FeScF₆ (#148) by r2SCANh => largest spin moment on one atom 4.267 μB
CSi₃ (#164) by LDA (remark: without LO-TO splitting) => highest zone-center phonon frequency 739 cm-1
MoN (P63/mmc), at 3 GPa by r2SCAN => volume 9.9 Å³/atom; vs measured: MoN (P63mc) at ambient pressure: volume = 10.01 Å³/atom (diffraction)
La2YCd3 (P-3m1) by PET-MAD-S 1.6 (machine-learned potential) => volume 28.7 Å³/atom
Sc₂SnSiO₇ (#8) by MACE-MPA-0 (machine-learned potential) => volume 13.3 Å³/atom
Al2NP (P3m1), +1.6% biaxial strain in the (11-20) plane by PET-OMat-S (machine-learned potential) (remark: without LO-TO splitting) => highest zone-center phonon frequency 611 cm-1
ScAlN₂ (#166), under uniaxial strain of -0.8% in the [112̄0] direction by SCAN+rVV10 => volume 9.7 Å³/atom
Ti3PbB (Pm-3m) by HSE06 => density of states within about 0.2 eV of the Fermi level 0.535 states/eV per atom, shear modulus (Hill average) 86.48 GPa, Young's modulus (Hill average) 215.0 GPa, elastic constant C11 296.8 GPa, elastic constant C12 61.04 GPa, elastic constant C44 70.15 GPa
SnIn2GeN4 (I-42m) by r2SCAN => formation energy 0.13 eV/atom
NiSi₂ (#225) by r2SCAN => density of states within about 0.2 eV of the Fermi level 0.271 states/eV per atom, mean Fermi velocity 6.639 10⁵ m/s
Mg4Cu3AgAl4 (P2/m) by PBEsol => density of states within about 0.4 eV of the Fermi level 0.269 states/eV per atom, shear modulus (Hill average) 51.97 GPa, Young's modulus (Hill average) 129.9 GPa, highest zone-centre vibration of the computed cell 425.8 cm⁻¹, energy of mixing from MgCuAl and MgAgAl in the Imma structure 4.554 meV/atom, Poisson's ratio (Hill average) 0.250
Sc3Ni2Zn (P4/mmm) by HISS => calculated band gap 0.00 eV
BeO (#136) by HSE06+BSE => binding energy of the lowest direct exciton 0.737 eV, refractive index at 589 nm with excitons 1.756; vs measured: BeO (hexagonal, P63mc): refractive index = 1.719 (293 K); BeO (wurtzite, P63mc): exciton binding energy = 175 meV
EuLaZnIn (#44) by HSE06 => density of states within about 0.4 eV of the Fermi level 0.554 states/eV per atom, spin polarisation near the Fermi level 17.35 %, largest spin moment on one atom 7.022 μB
Cd₂Mg₂S₃Te (#160) by PET-OMAD-S+D3(BJ) (machine-learned potential) => elastic constant C44 13.98 GPa, Poisson's ratio (Hill average) 0.373, longitudinal speed of sound in a polycrystal 4.229 km/s, transverse speed of sound in a polycrystal 1.901 km/s, elastic Debye temperature 218.5 K
CuHg₂GaTe₃S (#8) by r2SCAN (remark: without LO-TO splitting) => highest zone-center phonon frequency 287 cm-1
SrCuIn2Ge (I4mm) by PET-MAD-S 1.6 (machine-learned potential) => lowest optical phonon at the zone centre (negative if imaginary) 82.60 cm⁻¹
K₂LiScI₂Br₄ (#87), -1.5% isotropic strain within the (110) plane by PBEsol => calculated band gap 2.79 eV
TiW₃N₄ (#187) by HSE06 (remark: doubtful: it includes the strain energy of another functional's geometry) => formation energy -0.55 eV/atom
Zn₃PCl₃ (#6) by HSE06 => lowest optical phonon at the zone centre (negative if imaginary) 54.56 cm⁻¹
TiCuAl2 (P4/mmm) by r2SCAN (remark: without LO-TO splitting) => highest zone-center phonon frequency 387 cm-1
CuIr₂Sn₂ (#12) by PBEsol => volume 17.5 Å³/atom
MnCo₄Ga₃ (#166), -3.6% isotropic strain within the (0001) plane by HISS => net magnetic moment 1.39 μB/atom
TiNb5 (P-6m2) by HSE06 => calculated band gap 0.00 eV